First-principles data

formula  symmetry  case  functional  calculated E$_{gap}$ [eV]  observed
cubic V$_3$Si  -  +1.6% uniaxial strain parallel to [111]  rev-vdW-DF2  0.00  unstrained V3Si (Pm-3n): band gap = 0 eV (a metal, no gap)
Ga$_3$Nb  #139  +1.6% uniaxial strain parallel to [001]  DFT (r2SCAN)  0.00  -